Computed values

Within r2SCANh, monoclinic Ag4 Ir3 Nb1 O32 S8 (#12) is found to have a computed band gap of 1.77 eV. Within HSEsol, hexagonal InN is found to have a computed band gap of 0.74 eV. When it is measured, the band gap is 0.7 eV (photoluminescence).